First-principles data

WSb2 (I4/mcm, No. 140)
functional: HSE
N(E) within ~0.4 eV of E_F: 0.504 states/eV per atom

Zn4Te3Se (Amm2)
functional: PET-OMAD-S (machine-learned potential)
enthalpy of formation: -0.4 eV atom⁻¹

YPd4Ag (F-43m, No. 216)
functional: HISS
N(E) within ~0.2 eV of E_F: 0.578 states/eV per atom

HfPtSi (F-43m, No. 216), ε_[001] = -2%, uniaxial
functional: r²SCAN
V/N: 18 Å^3/atom
experiment: unstrained HfPtSi (Pnma): volume = 15.91 Å³/atom (diffraction)

ordered In0.2Al0.8P (I-4, No. 82)
functional: DFT-LDA
enthalpy of formation: -0.5 eV atom⁻¹

CaScCu2Si2 (P-3m1, No. 164)
functional: HSE12
bulk modulus: 79 GPa

RbAgS (P63/mmc)
functional: HSE
unit-cell parameter a: 4.400 Å
c-axis lattice parameter: 9.858 Å
ρ_calc: 4.528 g cm⁻³
average distance from each atom to its closest neighbor: 2.874 Å

MgGeO3 ilmenite, ε_[0001] = -3%, uniaxial
functional: HSE
calculated band gap E_g: 5.9 eV
experiment: unstrained MgGeO3 (Pbca): optical gap = 5.68 eV (polycrystal, 295 K, diffuse reflectance)